Computed values

Compound & Symmetry & Case & Theory & Remark & Result & lab value \\
\hline
monoclinic PdP2S6 & C2 & sheet, 1-layer & r2SCAN meta-GGA & - & IP 6.39 eV & - \\
trigonal CsMnVCl6(11-20) slab & P312 & 6.3 Å thick layer & DFT (PBEsol) & - & γ_surf 0.14 J/m^2 & - \\
tetragonal Ti2Ru3Ga & P4/mmm & - & r²SCAN+SOC & doubtful & DOS near EF (about ±0.4 eV) 0.399 states/eV per atom & - \\
monoclinic Ti3Hf2C2N3 & C2 & point defect Ge_C (next to 2 Hf and 4 Ti), site fraction 1/10 & DFT (PBEsol) & - & DOS near EF (about ±0.4 eV) 0.346 states/eV per atom & - \\
orthorhombic V5Sn & Cmmm & - & MACE-MPA-0 (machine-learned potential) & - & formation energy from the elements -0.01 eV atom⁻¹ & - \\
monoclinic SrGeV2O8(1 0 0) slab & C2/m & 8.4 Å thick layer & SCAN+rVV10 & - & calculated band gap Eg 1.43 eV & - \\
braggite (PdPt3S4) & - & point defect Se_S, site fraction 1/16 & HSE06 hybrid DFT & - & calculated widest band gap in the vicinity of the Fermi level 1.193 eV; calculated gap between the highest occupied and lowest unoccupied levels 1.193 eV & - \\
monoclinic AuAlS2(0 1 0) slab & P2/c & 3.5 Å thick layer & DFT (PBEsol) & - & γ_surf 0.17 J/m^2 & - \\
orthorhombic Sc4Ag2MgCu & Amm2 & - & r2SCAN meta-GGA & - & a 4.766 Å; unit-cell edge length b 6.890 Å; cell parameter along the c axis 9.684 Å; mass density 5.048 g/cm3; average nearest-neighbor distance 2.858 Å; average distance d_avg from Cu to the 6 nearest atoms 2.855 Å & - \\
Ca2Rh4AlSi3 & C222 & Sb substituting for Si (4-fold site), 1 in 9 & r2SCAN meta-GGA & - & DOS near EF (about ±0.4 eV) 0.410 states/eV per atom & - \\
Y2GeCl2 & - & point defect Br_Cl in a sheet, site fraction 1/14 & DFT (PBEsol) & - & substitution energy E_sub 0.33 eV & - \\
hexagonal Hf6AuAs2 & P-62m & - & DFT (PBEsol) & - & V/N 19.2 Å³ per atom & - \\
tetragonal Sr2PdIn2Sn4 & I4/mmm & neutral point defect Pd_i, 36 atoms per supercell & HSEsol & - & DOS near EF (about ±0.4 eV) 0.412 states/eV per atom & - \\
monoclinic TiRu6Si5 & C2/m & neutral point defect V_Si (site 1 of 3), vs. pure elements, 36 atoms/cell & HSE06 hybrid DFT & doubtful: it includes the strain energy of another functional's geometry & formation enthalpy 1.90 eV & - \\
Zr5In & P-62m & Hf substituting for Zr (next to 2 In and 10 Zr), 1 in 30 & r2SCAN meta-GGA & - & substitution energy E_sub 0.08 eV & - \\
monoclinic Hf2ZnSi(0 1 0) slab & P2_1/m & 9.2 Å thick layer & r2SCAN meta-GGA & - & DOS near EF (about ±0.2 eV) 0.779 states/eV per atom & - \\
orthorhombic Ta2Rh5Ni & Pbam & neutral point defect V_Ni, vs. pure elements, 32 atoms/cell & r2SCAN meta-GGA & - & formation enthalpy 2.31 eV & - \\
orthorhombic ScTaN2O & Ima2 & - & r2SCAN meta-GGA & - & calculated band gap Eg 1.36 eV & - \\
4H-carborundum & P6_3mc & point defect Ag_Si (site 1 of 2), site fraction 1/16 & TPSS & doubtful & calculated widest band gap in the vicinity of the Fermi level 0.806 eV & undoped SiC (4H, P63mc): band gap = 3.2 eV (indirect) \\
SrCu2O2 & I41/amd & - & HSE06 hybrid DFT & - & calculated widest band gap in the vicinity of the Fermi level 3.232 eV; calculated gap between the highest occupied and lowest unoccupied levels 3.232 eV & optical gap = 3.34 eV (at an unstated temperature, by spectroscopic ellipsometry, on a polycrystal) \\
trigonal HfV8W3 & P3m1 & neutral point defect Vac_W (next to 3 Hf, 12 V and 1 W), 36 atoms per supercell & HSE06 hybrid DFT & - & DOS near EF (about ±0.4 eV) 0.626 states/eV per atom & - \\
K2NiF4-type C2S(1 0 0) slab & - & 8.9 Å thick layer & HSEsol & - & calculated Eg^dir 4.479 eV & - \\
tetragonal NiAu8(0 0 1) slab & I4/mmm & 4.0 Å thick layer & PBEsol+SOC & - & calculated band gap Eg 0.00 eV & - \\
orthorhombic PtAuAg2 & Pmm2 & - & vdW-DF-cx & doubtful: it includes the strain energy of another functional's geometry & formation energy from the elements 0.00 eV atom⁻¹ & - \\
Cd4OS3 & Pmn21 & - & BEEF-vdW & - & formation energy from the elements -0.77 eV atom⁻¹ & - \\
Zr4TiSn3O16 & Pmm2 & - & rigid-ion Morse (force field) & doubtful: the cell and its end members may not have kept one structure & alloy formation enthalpy from the Pmma parent compounds ZrTiO4 and ZrSnO4 -1.360 meV atom⁻¹ & - \\
Ti5TaCo4 & P4/mmm & - & MACE-MPA-0 (machine-learned potential) & - & Voigt–Reuss–Hill shear modulus 39.31 GPa; E_VRH 109.0 GPa; stiffness matrix element C11 209.4 GPa; stiffness matrix element C12 138.3 GPa; stiffness matrix element C13 142.8 GPa; stiffness matrix element C33 183.5 GPa & - \\
monoclinic B5As3Sb2(1 0 0) slab & C2 & 7.8 Å thick layer & DFT (PBEsol) & - & IP 5.13 eV & - \\
Ti2BrCl3I2 & Pm & - & rev-vdW-DF2 & - & formation energy from the elements -1.53 eV atom⁻¹ & - \\
orthorhombic LaFeSi2(1 0 0) slab & Cmcm & 6.2 Å thick layer & DFT (PBEsol) & - & calculated band gap Eg 0.00 eV & - \\
trigonal Ca2SnTe3(11-20) slab & P-3m1 & 6.7 Å thick layer & DFT (PBEsol) & - & CBM depth below vacuum 3.71 eV & - \\
PdZn3 & I4/mmm & (100) surface, 3.8 Å film & HSE06 hybrid DFT & - & calculated band gap Eg 0.00 eV & - \\